We ran LAK on simple cubic Si (at 10 GPa) and found that its atomic volume is 14.7 Å^3/atom. Experimentally, Si (Fd-3m) at ambient pressure has a volume of 20.02 Å³/atom (298 K, diffraction).
We ran HSE03 on Ti2Si3C5 (P3m1) (+2.4% uniaxial strain along [1-100], other dimensions held) and found that its theoretical band gap is 1.49 eV.
We ran PBE on cubic TiBaO3 and found that its atomic volume is 13.1 Å^3/atom. When TiBaO3 (Pm-3m) is measured, the volume is 12.86 Å³/atom (diffraction).
When Co6WTa (P-6m2) is calculated with PBE, the E_form is -0.15 eV/atom.
We ran PBE on Nb2O5 (Pbam) (-0.75% biaxial strain in the (010) plane) (remark: doubtful) and found that its hole effective mass (harmonic mean over directions) is 4.707 m₀.
We ran HSE06@PBE on MoMgPb2O6 (I4/m) and found that its theoretical band gap is 2.99 eV.
When Ni2SbBr (P-4m2) is calculated with PBEsol, the E_form is 0.07 eV/atom.
We ran PBE on Si5C3Ge2 (I-4m2) (remark: doubtful: the k-mesh, or the interpolation on it, may be too coarse) and found that its density of states N(E) averaged over approximately EF ± 0.2 eV is 0.161 states/eV per atom.
When NaCl-type RbBr (+2% biaxial strain in the (001) plane) is calculated with PBEsol (remark: without LO-TO splitting), the highest-frequency Γ mode without LO–TO splitting is 91 cm-1. Experiment gives RbBr (Fm-3m) a highest zone-centre phonon of 88 cm⁻¹ (film, far-infrared transmission).
When V2Ta2CN3 (P3m1) is calculated with MACE-MPA-0 (machine-learned potential), the shear modulus (VRH average) is 138.4 GPa, the polycrystalline Young's modulus (Hill) is 353.2 GPa, the second-order elastic constant C11 is 532.1 GPa, the second-order elastic constant C12 is 180.1 GPa, the second-order elastic constant C13 is 144.0 GPa and the second-order elastic constant C33 is 393.3 GPa.
When BiPb2 (P6/mmm) is calculated with SevenNet-0 (machine-learned potential), the second-order elastic constant C11 is 46.58 GPa, the second-order elastic constant C12 is 43.62 GPa, the second-order elastic constant C13 is 30.00 GPa, the second-order elastic constant C33 is 71.13 GPa and the second-order elastic constant C44 is -1.60 GPa.
We ran PBE on Zr3Te4 (R-3m) and found that its density of states N(E) averaged over approximately EF ± 0.2 eV is 0.742 states/eV per atom.
We ran PET-MAD-S 1.6+D3(BJ) (machine-learned potential) on Ga3In2N5 (C2) and found that its bulk modulus B is 170 GPa.
When FeTe2 (P-3m1) is calculated with rev-vdW-DF2 (remark: not the ground state), the atomic volume is 22.8 Å^3/atom. Measurements on FeTe2 (Pnnm) find a volume of 21.44 Å³/atom (diffraction).
When a two-dimensional structure of Ga2SeS (-2% biaxial strain in its plane) is calculated with PET-OMat-S (machine-learned potential), the strain-induced change in total energy is 7.326 meV/atom and the average in-plane stress (tensile positive) is -2.042 N/m.
When Cd3S2Se (C2) is calculated with PBE+D4, the E_form is -0.58 eV/atom.